According to DFT-HSE06, NH4NaLi2Lu3Be2F17 in R3 has a computed minimum direct band gap of 9.07 eV.

At the DFT-HSE06 level, KInO2 in R-3m shows a computed minimum direct band gap of 3.95 eV.

At the DFT-HSE06 level, CaCo2O4 in P21/m shows a computed minimum direct band gap of 4.17 eV.

At the DFT-HSE06 level, B6P in R-3m shows a computed minimum direct band gap of 3.47 eV.

According to DFT-HSE06, YHSe in P6_3/mmc has a computed minimum direct band gap of 2.73 eV and a computed electronic band gap Eg with SOC included of 2.68 eV.

At the DFT-HSE06 level, Ruddlesden-Popper Ba2SnO4 shows a computed minimum direct band gap of 4.72 eV.

At the DFT-HSE06 level, CuSi2N3 in Cmc21 shows a computed minimum direct band gap of 3.82 eV.

At the DFT-HSE06 level, K4InBr4Cl in I4/m shows a computed minimum direct band gap of 3.88 eV.

At the DFT-HSE06 level, rutile GeO2 shows a computed minimum direct band gap of 3.74 eV and a computed electronic band gap Eg with SOC included of 3.74 eV. Measurements on it find a band gap of 4.6 eV (rutile, single crystal, spectroscopic ellipsometry) and a band gap of 4.68 eV (rutile, 10 K, optical absorption).

According to DFT-HSE06, CsBeP in P63/mmc has a computed minimum direct band gap of 1.43 eV and a computed electronic band gap Eg with SOC included of 1.10 eV.

At the DFT-HSE06 level, NaLa2CuGa2Ta2O12 in P42/n shows a computed minimum direct band gap of 2.88 eV and a computed electronic band gap Eg with SOC included of 2.81 eV.

According to DFT-HSE06, Hf2ZrO3 in P-62m has a computed minimum direct band gap of 0.64 eV.

According to r2SCAN+rVV10, Cd3InNS3 in Cm has a computed minimum direct band gap of 0.87 eV.

At the DFT-HSE06 level, GaAl5O9 in P-3 shows a computed minimum direct band gap of 7.13 eV.

At the DFT-r2SCAN level, Y3TaO7 in C222_1 shows a computed minimum direct band gap of 4.35 eV.

At the HSE06+D3 level, c-BN shows a computed minimum direct band gap of 10.72 eV, a calculated density of 3.59 g cm⁻³ and an energy relative to competing phases of -1230 meV/atom. Experiment gives it a density of 3.48 g/cm³ (cubic, theoretical full density). Experiment gives BN (hexagonal (layered), P63/mmc) a smallest direct gap of 6.42 eV (film, 300 K, photocurrent excitation spectroscopy).